Calculated properties

Calculations on Rb2CaH4 (rubidium calcium hydride) (I4/mmm) with an estimate of Ce³⁺'s light (PBEsol ΔSCF and a learned potential's force constants, scaled to measurement) yield an estimated energy of Ce³⁺'s 5d-4f emission of 1.99 eV.
With an estimate of Ce³⁺'s light (r²SCAN+U ΔSCF and a learned potential's force constants, scaled to measurement), we obtain for SrLaGa3O7 (strontium lanthanum gallium oxide) (Cmm2) an estimated energy of Ce³⁺'s 5d-4f emission of 3.22 eV.
Calculations on SrMg2Ga2N4 (Cm) with an estimate of Ce³⁺'s light (r²SCAN+U ΔSCF and a learned potential's force constants, scaled to measurement) yield an estimated energy of Ce³⁺'s 5d-4f emission of 2.31 eV.
Calculations on La3YO6 (lanthanum yttrium oxide) (R-3) with an estimate of Ce³⁺'s light (r²SCAN+U ΔSCF and a learned potential's force constants, scaled to measurement) yield an estimated energy of Ce³⁺'s 5d-4f emission of 2.83 eV.